Calculated properties

DFT-r2SCAN run on CaReO3 (space group No. 148) finished: volume per atom = 12.9 Å³ per atom
HSEsol run on Li3BaAlTe4 (space group No. 23) finished: magnetic moment per atom = 0.00 Bohr magnetons per atom
DFT-PBE run on Ca4Ni3C5 (space group No. 12) finished: volume per atom = 15.8 Å³ per atom
DFT-r2SCAN run on Ba4Cu3SbO12 (space group No. 166) finished: volumetric mass density = 6.53 g/cm3, cohesive energy = 4.62 eV/atom
DFT-r2SCAN run on Cs2TlSrBr5 (space group No. 36) finished: volumetric mass density = 4.19 g/cm3, energy above the convex hull of competing phases = 47 meV per atom, cohesive energy = 3.22 eV/atom
r²SCAN+rVV10 run on LiO3 (space group Imm2) finished: bulk modulus = 48 GPa
DFT-r2SCAN run on BaSc2O4 (space group No. 63) finished: volume per atom = 13.5 Å³ per atom [experiment: BaSc2O4 (C2/c): volume = 14.01 Å³/atom (diffraction)]
DFT-r2SCAN run on BaSrHgSn (space group No. 216) finished: calculated E_gap = 0.32 eV
r²SCAN+rVV10 run on Mo5Se6Cl6 (space group P31m) finished: magnetic moment per atom = 0.00 Bohr magnetons per atom
DFT-PBE run on Mo4PtB4 (space group No. 115) finished: magnetic moment per atom = 0.00 Bohr magnetons per atom
DFT-r2SCAN run on NaCa2Al3Si3 (space group No. 189) finished: volumetric mass density = 2.18 g/cm3, energy above the convex hull of competing phases = 40 meV per atom, cohesive energy = 3.64 eV/atom, DOS at E_F = 0.31 per eV per atom
DFT-r2SCAN run on Mn4GeSb3 (space group No. 194) finished: magnetic moment per atom = 1.79 Bohr magnetons per atom
DFT-HSE06 run on Si2O3Br2 (space group No. 150) finished: calculated E_gap = 6.21 eV
DFT-r2SCAN run on Na2TiIrO6 (space group No. 14) finished: volume per atom = 10.8 Å³ per atom
r²SCAN+rVV10 run on Li2CuTaSe4 (space group No. 111) finished: volumetric mass density = 4.48 g/cm3, energy above the convex hull of competing phases = 38 meV per atom, cohesive energy = 4.25 eV/atom
DFT-r2SCAN run on YFe2AsN (space group No. 63) finished: energy of the lowest non-ferromagnetic order relative to the ferromagnetic state = -127 meV per magnetic atom